DFT results

Cd4SSeTe2 (space group P3m1, no. 156), P3m1 ordering, 10% unlike pairs
functional: PBE
total energy minus that of the P3m1 configuration in which 20% of pairs are unlike: -0.730 meV per atom

galena (lead sulfide) (space group Fm-3m, no. 225), shear strain of +2.4% between the [001] and [110] directions
functional: PET-MAD-S 1.6 (machine-learned potential)
lowest optical-branch frequency at the BZ center (negative for an imaginary mode): 66.89 1/cm

Ge3Si (space group R3m), -3% biaxial strain in the (10-10) plane
functional: PW91
V/N: 22.0 A^3/atom

La3FeAl2O9 (space group P4/mmm), -2% biaxial strain in the (001) plane
functional: PBEsol
remark: doubtful
maximum local spin moment: 2.057 μ_B
E_strain: 12.23 meV per atom

BaSnS3 (barium tin sulfide) (space group Imma, no. 74)
functional: MACE-MPA-0 (machine-learned potential)
formation energy from the elements: -1.00 eV atom⁻¹

Cu3PAs (space group P-6m2), at 4 GPa
functional: PBEsol
unit-cell edge length a: 3.740 Å
lattice constant c: 6.673 Å
density ρ: 6.091 g/cc
average nearest-neighbor distance: 2.220 Å
distance from arsenic to the closest atom in its first coordination shell: 2.458 Å
largest As–ligand distance in the first coordination shell: 2.458 Å

hcp Cd (space group P63/mmc), +1.5% uniaxial strain along [11-20]
functional: PBE
remark: without LO-TO splitting
top zone-centre optical mode: 125 1/cm

Hg2Zn4SeSTe4 (space group C2, no. 5)
functional: r2SCAN
density ρ: 6.314 g/cc
average nearest-neighbor distance: 2.561 Å
unit-cell edge length a: 6.079 Å
unit-cell parameter b: 18.28 Å
lattice constant c: 6.078 Å
interaxial angle β in the conventional cell: 90.54 degrees

ReMoSe3S, 2D sheet, +1.2% uniaxial strain along the shortest lattice vector
functional: PBEsol
in-plane transverse strain: -0.234 %

KNbWO6 (space group Imma)
functional: AM05
remark: doubtful: it includes the strain energy of another functional's geometry
formation energy from the elements: -2.44 eV atom⁻¹

ordered In0.25Al0.75As (space group P-43m, no. 215), uniaxial [001] strain of +2.25%
functional: PBEsol
computed lowest direct band-gap energy E_dir: 0.968 eV

karrooite (magnesium dititanate)
functional: RPBE
computed VBM–CBM gap: 2.82 eV
experiment: band gap 3.4 eV (pseudobrookite)

S (space group P3121)
functional: PET-MAD-S 1.6+D3(BJ) (machine-learned potential)
lowest optical-branch frequency at the BZ center (negative for an imaginary mode): 118.8 1/cm

Sr2VAl3O8 (strontium vanadium aluminum oxide) (space group P21, no. 4)
functional: PBE+U
V/N: 14.7 A^3/atom

BaSb2O6 (barium antimonate) (space group P-31m, no. 162)
functional: PBEsol
V/N: 15.9 A^3/atom
experiment: volume 15.59 Å³/atom (294 K, diffraction)

BiSBr (bismuth sulfobromide) (space group Pnma, no. 62), in the unit cell of BiSCl
functional: PBEsol+D3
computed VBM–CBM gap: 1.64 eV
experiment: unstrained BiSBr (SbSI type, Pnma): band gap 1.88 eV

Re2CoSi (rhenium cobalt silicide) (space group F-43m, no. 216)
functional: PET-OMat-S (machine-learned potential)
formation energy from the elements: 0.06 eV atom⁻¹

NaBiO2 (sodium bismuth oxide) (space group R-3m, no. 166)
functional: PBE
harmonic mean of the directional hole effective masses: 2.700 m_0

orthorhombic lithium magnesium nitride, biaxially strained by -4.5% in the (100) plane
functional: PET-MAD-S 1.6 (machine-learned potential)
E_strain: 33.58 meV per atom
average in-plane stress (tensile positive): -12.61 GPa

Nb4CAs3 (space group Pmmm, no. 47)
functional: SevenNet-0 (machine-learned potential)
formation energy from the elements: -0.48 eV atom⁻¹

BiTaSb2O10 (space group Pm, no. 6)
functional: r2SCAN
remark: doubtful
near-Fermi-level density of states (DOS, window half-width ≈ 0.4 eV): 0.161 states/eV per atom

HfZrO4 (space group P-4m2), +1.2% biaxial strain in the (001) plane
functional: PBEsol
V/N: 11.2 A^3/atom

Li2InGaO4 (space group C2/m)
functional: r2SCAN+D3(BJ)-ATM
average electron effective mass: 0.38 m_0

MgMnO2 (magnesium manganese oxide) (space group R-3m, no. 166)
functional: PBEsol
remark: not the ground state
magnetic moment: 1.25 μB per atom

PdAu (space group R-3m), +1% biaxial strain in the (0001) plane
functional: r2SCAN
Fermi velocity averaged over the Fermi surface: 5.329 10⁵ m/s

GaIn3Se3S (space group P3m1, no. 156), +2.4% biaxial strain parallel to (0001), zero out-of-plane strain
functional: PBE+D3(BJ)
remark: doubtful: the gap is so narrow that the bands may be crossed or inverted
computed VBM–CBM gap: 0.14 eV

WO3 (tungsten trioxide) (space group P-421m, no. 113), biaxially strained by -0.75% in the (001) plane
functional: AM05
computed VBM–CBM gap: 0.96 eV
experiment: unstrained WO3 (P21/c): band gap 2.8 eV (approximate)

Bi2YAlO6 (bismuth yttrium aluminum oxide) (space group P4/mmm, no. 123), in the unit cell of Bi2ScAlO6
functional: PBE
average nearest-neighbor distance: 2.055 Å
mean distance between the yttrium site and the 6 closest atoms: 2.037 Å

Hf3Ta3Al6C10 (hafnium tantalum aluminum carbide) (space group P-3m1, no. 164)
functional: SevenNet-l3i5 (machine-learned potential)
Voigt–Reuss–Hill shear modulus: 113.8 GPa
VRH-averaged elastic modulus E: 289.6 GPa
C11: 375.1 GPa
C12: 161.1 GPa
C13: 122.5 GPa
C33: 348.1 GPa

HfSn2S6 (hafnium tin sulfide), 2D sheet
functional: PBE
formation energy from the elements: -0.75 eV atom⁻¹

TiWN2 (titanium tungsten nitride) (space group P3m1, no. 156)
functional: PBEsol
near-Fermi-level density of states (DOS, window half-width ≈ 0.2 eV): 0.235 states/eV per atom
Fermi velocity averaged over the Fermi surface: 2.448 10⁵ m/s

stannite HgCu2SiTe4 (space group I-42m, no. 121)
functional: MACE-MPA-0+D3(BJ) (machine-learned potential)
Voigt–Reuss–Hill shear modulus: 18.75 GPa
VRH-averaged elastic modulus E: 50.32 GPa
C11: 69.19 GPa
C12: 45.83 GPa
C13: 44.58 GPa
C33: 68.34 GPa